WC predicts that PdAuSn2 [P-3m1] (+1.5% uniaxial strain along [0001]) has a density of electronic states g(E) within roughly 0.2 eV on either side of the Fermi level of 0.374 states/eV per atom and a mean magnitude of the group velocity on the Fermi surface of 8.955 10⁵ m/s. HSE predicts that In3PAs2 [Cmc21] has a calculated smallest direct gap of 0.753 eV. In the lab, In3PAs2 (alloy, F-43m) shows a band gap of 0.7 eV (0 K, transmission edge and photoluminescence). GGA-PBEsol predicts that Al2RhRu [P2/m, No. 10] has a density of electronic states g(E) within roughly 0.4 eV on either side of the Fermi level of 0.366 states/eV per atom. GGA-PBEsol gives K3Ta2NbO9 [P4/mmm] (-1% biaxial strain in the (110) plane) an a of 3.981 angstrom, a c of 11.84 angstrom, a density of 6.336 g/cm^3, an average nearest-neighbour interatomic distance of 2.143 angstrom, a shortest bond length from O to its first coordination sphere of 1.966 angstrom and a longest O bond length in the first coordination shell of 1.990 angstrom. GGA-PBE predicts that ordered Hf0.75Ti0.25W2 [R3m, No. 160] (-0.8% uniaxial strain along [0001]) has a calculated Eg of 0.00 eV. DFT-LDA gives CuCo7 [P4/mmm] (remark: doubtful: it includes the strain energy of another functional's geometry) a formation energy of 0.09 eV per atom. GGA-PBEsol predicts that Nb2CaO6 [P42/mnm, No. 136] (-1.2% biaxial strain in the (001) plane) has a hole eff. mass (directional harmonic avg.) of 2.261 m_e, a ΔE vs. the undeformed cell of 3.855 meV atom⁻¹ and an avg. in-plane stress (+ = tension) of -3.837 GPa. GGA-PBEsol predicts that Sc2InGaO6 [R3] (-3% uniaxial strain along [0001]) has a hole eff. mass (directional harmonic avg.) of 1.502 m_e, a ΔE vs. the undeformed cell of 6.448 meV atom⁻¹ and a longitudinal stress in uniaxial tension (+) or compression (−) of -5.674 GPa. AM05 gives fcc Pd a compression modulus of 202 GPa. As measured, it has a bulk modulus of 180.8 GPa (300 K). TPSS gives ordered Ga0.4Al0.6P [Imm2, No. 44] a calculated smallest direct gap of 1.733 eV. PET-OMat-S+D3(BJ) (machine-learned potential) predicts that ordered In0.5Ga0.5Se [R3m, No. 160] has a lowest q = 0 optical phonon frequency ν_opt (minus sign if imaginary) of 42.62 cm-1. revPBE gives Ti3NbO8 [P63mc, No. 186] a volume per atom of 12.2 A^3/atom. GGA-PBE gives ordered Sn0.75Ge0.25O2 [C2/m, No. 12] a hole eff. mass (directional harmonic avg.) of 1.479 m_e. PET-OMAD-S (machine-learned potential) gives Si-I (at 1.5 GPa) a volume per atom of 19.7 A^3/atom. Experiment gives Si (Fd-3m) at ambient pressure a volume of 20.02 Å³/atom (298 K, diffraction). AM05 gives beta′-ZnAu a density of electronic states g(E) within roughly 0.2 eV on either side of the Fermi level of 0.237 states/eV per atom, a mean magnitude of the group velocity on the Fermi surface of 14.56 10⁵ m/s and a relative total energy (P63/mmc phase taken as zero) of -123.5 meV atom⁻¹. RPBE predicts that Al3PAs2 [P3m1, No. 156] has a compression modulus of 68 GPa.